| Formula | Symmetry | System | experiment | Method | Remark | Result |
|---|---|---|---|---|---|---|
| AuCuNiSn | Pmn21 | +1% uniaxial strain along [001] | - | PBE | - | lattice parameter a 4.426 Å; lattice constant b 4.723 Å; c-axis lattice parameter 5.964 Å; D_calc 11.67 g/cm³; average nearest-neighbor distance 2.695 Å; minimum first-shell distance around Au 2.713 Å |
| spinel cadmium indate | - | - | volume = 13.75 Å³/atom (diffraction) | PBE | - | average volume per atom 14.5 A^3/atom |
| NiPt | Pm-3m | - | Pt0.5Ni0.5 (alloy, disordered fcc, Fm-3m): band gap = 0 eV (a metal, no gap) | LDA | - | theoretical energy gap 0.00 eV |
| Co5Cu3 | P-6m2 | -1.2% (0001) biaxial strain | - | AM05 | - | theoretical energy gap 0.00 eV |
| zinc-blende cadmium sulfide | F-43m | - | CdS (F-43m): highest zone-centre phonon = 246 cm⁻¹ (film, 4.1 nm, 100 K, in situ resonant Raman) | PET-OMat-S (machine-learned potential) | without LO-TO splitting | top zone-centre optical mode 217 1/cm |
| Gd3CeO4 | Amm2 | at 5 GPa | - | PBE | - | first-shell Ce bond distance (max.) 2.301 Å; change in cell volume -4.732 % |
| Ca2Hg3Si | R-3m | - | - | PBE | - | heat of formation -0.22 eV/atom |
| Ba3SSe2 | P-6m2 | - | - | LDA | - | electron band mass 0.62 m_e |
| vacancy-ordered double perovskite rubidium hexabromostannate | - | - | - | SevenNet-0 (machine-learned potential) | - | average volume per atom 36.7 A^3/atom |
| hexagonal dinickel phosphide | - | - | volume = 11.17 Å³/atom (diffraction) | PBE | - | average volume per atom 11.2 A^3/atom |
| V2Sn2S7Se | P3m1 | uniaxially strained by +2% along [11-20], zero transverse strain | - | PBE+D3(BJ) | - | average nearest-neighbor distance 2.469 Å; minimum first-shell distance around Sn 2.536 Å; first-shell Sn bond distance (max.) 2.555 Å |
| Sc3C2Cl | P-3m1 | - | - | PET-OMAD-S (machine-learned potential) | - | lowest Γ-point phonon frequency excluding acoustic modes (imaginary reported as negative) 124.9 1/cm |
| SrCd2Ag | P4/mmm | lattice fixed to that of SrIn2Ag | - | PBE+D4 | - | average Fermi velocity 5.675 10⁵ m/s |
| sodium arsenide | Fm-3m | - | - | HSEsol | - | theoretical lowest direct bandgap 0.815 eV |
| BaFe2PAs | I4mm | - | - | LAK | - | N(E) within ~0.2 eV of E_F 0.557 states/eV per atom |
| Pb2Zn2SSe3 | Pm | - | - | r2SCAN | - | average volume per atom 26.6 A^3/atom |
| Fe5Co2Pt3 | P4/mmm | - | - | PBE | - | average volume per atom 13.0 A^3/atom |
| orthorhombic tridymite (SiO2) | C2221 | -1.5% uniaxial strain along [010] | - | PBEsol | doubtful | hole eff. mass (directional harmonic avg.) 2.232 m_e |
| EuPd2Ge2 | P4/nmm | +0.75% biaxial strain in the (110) plane | - | PET-OMat-S (machine-learned potential) | - | average volume per atom 19.7 A^3/atom |
| B1 cesium chloride | - | - | CsCl (Pm-3m): highest zone-centre phonon = 101 cm⁻¹ (film, far-infrared transmission) | PBE+D3(BJ) | without LO-TO splitting | top zone-centre optical mode 98 1/cm |
| B20 MnSi | P213 | -0.5% biaxial strain in the (001) plane | unstrained MnSi (B20, P213): saturation moment per atom = 0.2 μB (spontaneous moment per Mn; helimagnetic in zero field) | revTPSS | - | total magnetic moment per atom 0.50 μB per atom |
| SnVS2Se2 | - | sheet, on the lattice of SnHfS2Se2 | - | r2SCAN | - | work function 6.16 eV |
| Li4Cu2GeSb | P-4m2 | ε_biax = +3.6% in the (100) plane, all other strains zero | - | PBEsol | - | N(E) within ~0.2 eV of E_F 0.215 states/eV per atom |
| Hf2ZrS6 | R-3 | +2% (0001) biaxial strain | - | PBE+D3(BJ) | - | energy difference ΔE with respect to the unstrained lattice 8.373 meV/atom; mean in-plane stress σ_∥ (positive = tensile) 3.099 GPa |